First-principles data

formula, space group, case, functional, remark, result, lab value
ZnCs₂H₄, I4/mmm, -, PET-MAD-S 1.6+D3(BJ) (machine-learned potential), -, cell volume per atom 17.4 Å³ per atom, -
ZrTi2Ga4, I4/mmm, -, SCAN, doubtful: it includes the strain energy of another functional's geometry, formation enthalpy -0.64 eV/atom, -
CuGaS2, R-3m, -, DFT (r2SCAN), -, cell volume per atom 19.2 Å³ per atom, CuGaS2 (I-42d): volume 18.75 Å³/atom (diffraction)
NbTaAsN, Pc, -, optB88-vdW, -, formation enthalpy -0.68 eV/atom, -
CuLa, P6₃/mmc, -, MS-PBEl, -, density of electronic states g(E) within roughly 0.2 eV on either side of the Fermi level 1.226 states/eV per atom; avg. Fermi velocity v_F 3.179 10⁵ m/s, -
MoSi2-type Au2Al, I4/mmm, +1.6% uniaxial strain along [110], OFR2, -, calculated E_g 0.00 eV, "unstrained Au2Al (phase not stated): band gap 0 eV (metallic, no gap)"
Al₇P₆As, R3m, -, DFT-PBEsol, -, cell volume per atom 20.8 Å³ per atom, -
CaRu2C2, Fddd, -, DFT-PBEsol, -, formation enthalpy -0.10 eV/atom, -
InZnTi₄P₂, P6̄m2, -, DFT (r2SCAN), without LO-TO splitting, highest phonon wavenumber at q = 0 (without LO–TO splitting) 422 cm^-1, -
Al₃PAs₂, I4̄m2, under 2 GPa, PBEsol+D3(BJ), -, cell volume per atom 21.1 Å³ per atom, -
Ru2RhNiAl4, Pmm2, "-3% uniaxial strain along [100], other dimensions held", DFT-PBEsol, -, λ_e-ph 0.094; electronic mean free path ℓ at 300 K 37.07 nm, -
SnInAlSrO₆, R3, (112̄0) plane strained biaxially by -1%, DFT (r2SCAN), -, ε_⊥ (normal to the (112̄0) plane) 0.514 %, -
LiRbGeF₆, P312, -, PET-MAD-S 1.6 (machine-learned potential), -, formation enthalpy -2.99 eV/atom, -
InP, -, (110) plane strained biaxially by -1%, DFT (r2SCAN), -, wavenumber of the lowest-lying optical phonon at the Brillouin zone centre (negative if imaginary) 299.7 cm^-1, -
Ni₄Nb₄SiGe₃, I4mm, under uniaxial strain of +1.5% in the [110] direction, DFT (r2SCAN), -, cell volume per atom 14.1 Å³ per atom, -
NaBO₂, Cmc2₁, under uniaxial strain of -1.5% in the [010] direction, hybrid DFT (HSE06), without LO-TO splitting, highest phonon wavenumber at q = 0 (without LO–TO splitting) 1487 cm^-1, -